Calculations on the (11-20) surface of CdZn4Se5 (space group R3m) (6.2 Å film) with DFT-PBE yield an ionization energy of 5.7 eV.
Calculations on Sb8S6Te5Se (space group Pm) with PBE+D3(BJ) yield a formation energy of -0.2 eV per atom.
Calculations on F substituting for O (site 1 of 2) in HfZrSi2O8 (space group I-4) (1 in 16) with SevenNet-0 (machine-learned potential) yield a substitution energy of 0.7 eV.
With vdW-DF-C09, we obtain for ordered TlCl0.5Br0.5 (space group R-3m) a volume of 34 Å³ per atom.
Calculations on a (100)-oriented Al2 In1 P3 surface (space group Imm2) (thickness t = 4.0 Å) with DFT-r2SCAN yield a surface energy of 0.7 J/m².
Calculations on a (010)-oriented ordered In0.5Al0.5N surface (space group Pmc2_1) (thickness t = 5.8 Å) with PBE0@PBE yield an ionization energy of 6.3 eV.
With DFT-PBE, we obtain for Ga substituting for W (site 1 of 4) in W4SSe7 (space group P3m1) (1 in 12) (remark: doubtful: it includes the strain energy of another functional's geometry) a substitution energy of 3.5 eV.
Calculations on Mg4ZnO5 (space group Immm) with DFT (LDA) (remark: doubtful: it includes the strain energy of another functional's geometry) yield a formation energy of -2.9 eV per atom.
With DFT-PBE, we obtain for a (11-20)-oriented ordered Ta0.5Nb0.5C surface (space group R-3m) (thickness t = 6.3 Å) a work function of 4.1 eV.
Calculations on ordered In2.5Ga0.5As2N (space group P1) with DFT (LDA) yield a formation energy of -0.2 eV per atom.
With DFT-PBE, we obtain for a (111)-oriented L12 La3In surface (thickness t = 14.7 Å) a mean distance to the nearest neighbour of 3.464 Å, a distance between the film's outermost nuclei of 11.70 Å and a shortest distance between two atoms of 3.398 Å.
With rev-vdW-DF2, we obtain for Cu1 O2 Sn1 (space group Cm) a volume of 15 Å³ per atom.
With DFT-PBE, we obtain for the (001) surface of β-FeB (space group Pnma) (6.0 Å film) a work function of 4.7 eV. Experimentally, FeB (Pnma) has a work function of 3.6 eV.
Calculations on Te-site Br (BrTe) in NiAs-type chromium monotelluride (16.7% Br-doped) with DFT-r2SCAN yield a lattice constant a of 4.120 Å, a lattice constant c of 6.501 Å, a mean distance from the doped site to its 6 nearest neighbours of 2.932 Å and a change in volume per atom of 0.617 %.
Calculations on the (10-10) surface plane of GaN (gallium(III) nitride) (thickness t = 5.6 Å) with optB88-vdW yield an electron affinity of 4.1 eV. As measured, it has an electron affinity of 4.06 eV ((10-10) face, scanning tunnelling spectroscopy in vacuum).
Calculations on the (001) surface of rock-salt TlBr (space group Fm-3m) (6.8 Å film) with optB88-vdW yield a surface energy of 0.2 J/m².